First-principles data

At the DFT-PBE level, Li₂CdSiGe₂ [R3m, rhombohedral] shows a lattice constant a of 4.347 Å and a lattice constant c of 21.24 Å.
At the DFT (LDA) level, the In_Sb⁰ defect in In₃As₂Sb [P3m1, trigonal] (24-atom supercell, referenced to the pure elements) (remark: doubtful: it includes the strain energy of another functional's geometry) shows a formation energy of 0.9 eV.
At the PET-MAD-S 1.6 (machine-learned potential) level, the Ir_Nb⁰ defect in Ta₂NbIr [Fm3̄m, cubic] (32-atom supercell, referenced to the pure elements) shows a formation energy of -0.4 eV.
At the PW91 level, cuprite Cu₂O (111) (9.9 Å thick) shows an electron affinity of 4.4 eV. When Cu2O (cuprite, Pn-3m) is measured, the electron affinity is 3.2 eV.
According to MACE-MPA-0 (machine-learned potential), a neutral Bi interstitial in LuBi2O4Cl [P4/mmm] (32-atom cell, from the pure elements) has a formation energy of 4.2 eV.
At the PBE+D3(BJ) level, the Br_Te defect in Mo₂SSe₂Te [P3m1, trigonal] (+1.5% biaxial strain in the (0001) plane, 1/4 doping) shows a lattice constant a of 3.348 Å, a lattice constant c of 12.69 Å, a mean distance from the doped site to its 3 nearest neighbours of 2.621 Å and a change in volume per atom of -0.152 %.
At the DFT-PBE level, delta′-NbN (101̄0) (5.2 Å thick) shows a work function of 3.5 eV. Experiment gives NbN (phase not stated) a work function of 3.92 eV.
According to DFT-PBEsol, a (110)-oriented film of BN (approximately 8 Å thick, with Ga on the outermost B sites) has a work function of 3.1 eV.
According to DFT-PBEsol, In₃P₂As (100) [I4̄m2, tetragonal] (4.2 Å thick) has an electron affinity of 3.6 eV.
At the DFT-PBEsol level, NbVO₅ [Cm, monoclinic] shows a volume of 13 Å³ per atom.
At the DFT (LDA) level, 1T-TiSe₂ shows a density of states within about 0.2 eV of the Fermi level of 0.341 states/eV per atom and a mean Fermi velocity of 3.626 10⁵ m/s.
According to optB86b-vdW, the (001) surface of B20 CoSi [P213] (8.8 Å film) (remark: doubtful: it includes the strain energy of another functional's geometry) has a surface energy of 2.3 J/m².